{"compound": "body-centered cubic ruthenium metal", "method": "r2SCAN", "volume [Å^3/atom]": 14, "expt.": "Ru (P63/mmc): volume 13.55 Å³/atom (diffraction)"}
{"compound": "AlB2-type zirconium boride", "system": "+3.6% uniaxial strain parallel to [11-20]", "method": "PBE", "volume [Å^3/atom]": 11, "expt.": "unstrained ZrB2 (P6/mmm): volume 10.18 Å³/atom (diffraction)"}